| formula | symmetry | case | theory | result | measured |
|---|---|---|---|---|---|
| rhombohedral KAsF6 | R-3 | - | DFT (PBE) | volume 16 Å³ per atom | volume 14.17 Å³/atom (291 K, diffraction) |
| Ti2HfN3 | Immm | -2.4% [100] uniaxial strain | DFT (PBE) | density of states within about 0.2 eV of the Fermi level 0.413 states/eV per atom; energy relative to the unstrained cell 7.957 meV/atom; uniaxial stress, positive in tension -10.18 GPa | - |